Calculated properties

Within DFT-PBE, NbSi4V [F222] (under an applied pressure of 2.5 GPa) is found to have a cell volume per atom of 13.7 Å^3/atom.
BiCu2In2 [P3m1] was studied in DFT-PBE, where its cell volume per atom equals 22.1 Å^3/atom.
Within DFT-PBE, Ba2O6RuTi [P4/mmm] is found to have a magnetization M of 0.07 Bohr magnetons per atom.
gallium-II [I-43d] (under biaxial strain of +0.5% in the (111) plane) was studied in DFT-r2SCAN, where its density of states within about 0.2 eV of the Fermi energy equals 0.369 states/eV per atom, its strain-induced change in total energy equals -0.226 meV per atom and its average in-plane stress (tensile positive) equals 0.094 GPa.
GeO2Pb [Cm] was studied in HSE06@PBE, where its calculated electronic band gap equals 2.27 eV.
Within PET-OMAD-S (machine-learned potential), Cu2Sb (dicopper antimonide) [P4/nmm] (-0.5% uniaxial strain parallel to [110]) is found to have a cell volume per atom of 15.7 Å^3/atom. As measured, unstrained Cu2Sb (P4/nmm) has a volume of 16.28 Å³/atom (diffraction).
Within DFT-PBEsol, Cs2GeCl6 [Fm-3m] (-1.5% biaxial strain in the (001) plane) is found to have a static ε_r of 5.7.
Fe2Mn2Ni3Pd [Pmmm] (ε = +1.5% along [010], all other strain components zero) was studied in AM05, where its density of states within about 0.2 eV of the Fermi energy equals 1.074 states/eV per atom, its spin polarisation near the Fermi level equals -52.18 % and its largest atomic spin magnetic moment equals 3.286 μB.
A 2D sheet of SSeSn2 was studied in DFT-PBEsol, where its average nearest-neighbor distance equals 2.624 Å, its distance between the outermost atomic planes equals 2.764 Å, its cell length a equals 4.128 Å, its unit cell dimension b equals 4.221 Å and its Sn-site bond length averaged over the 3 nearest neighbours equals 2.752 Å.
GeO3Si [Pm-3m] was studied in DFT (LDA), where its calculated minimum vertical band gap equals 2.372 eV.
Within GLLB-SC, 10H-silicon carbide [P3m1] (-1% uniaxial strain parallel to [0001]) is found to have a calculated minimum vertical band gap of 4.428 eV. Measurements on unstrained SiC (3C, F-43m) find a smallest direct gap of 6.0 eV (298 K).
ZrO2 (zirconia) [P42/nmc] (-1.2% uniaxial strain parallel to [001]) was studied in RPBE, where its strain-induced change in total energy equals 1.111 meV per atom and its uniaxial stress σ (positive in tension) equals -2.747 GPa.
Co3CuNi4 [P2/m] was studied in EAM (force field), where its minimum optical phonon frequency ω_min at the Γ point (imaginary modes negative) equals 133.5 cm-1.
RuCrCN [P63mc] (at 7.5 GPa) was studied in DFT-r2SCAN, where its cell volume per atom equals 8.9 Å^3/atom.
Within PET-MAD-S 1.6 (machine-learned potential), As3BiIn3P [Amm2] is found to have a cell volume per atom of 29.8 Å^3/atom.
Within DFT-PBE, Nb2Se5 [I4/mmm] is found to have a cell volume per atom of 40.4 Å^3/atom.
O4SnZn3 [Cm] was studied in MACE-MPA-0 (machine-learned potential), where its minimum optical phonon frequency ω_min at the Γ point (imaginary modes negative) equals 44.29 cm-1.
O8Sn3Zr [P2] was studied in DFT-PBE, where its cell volume per atom equals 12.5 Å^3/atom.
A 2D sheet of Ge2S5SbSc was studied in DFT-r2SCAN (remark: doubtful), where its VBM depth below vacuum equals 6.53 eV.
AlCuTi2 [P4/mmm] was studied in DFT-PBE, where its cell volume per atom equals 15.3 Å^3/atom.
A sheet of Mn2AsPS6 (+1.5% biaxial strain in its plane) was studied in SCAN, where its largest atomic spin magnetic moment equals 4.052 μB.
Within GFN1-xTB (tight binding), GeSi3 [P2/m] is found to have a cell volume per atom of 22.5 Å^3/atom.
GeSc2Se2Te2 [I-4m2] (under biaxial strain of +1% in the (001) plane) was studied in DFT-PBE, where its effective mass of electrons equals 0.50 mₑ.
Within PBE+D3(BJ), Sb2Te3 [R-3m] (-4.5% biaxial strain in the (0001) plane) is found to have a cell volume per atom of 30.1 Å^3/atom. Experiment gives unstrained Sb2Te3 (R-3m) a volume of 31.24 Å³/atom (diffraction).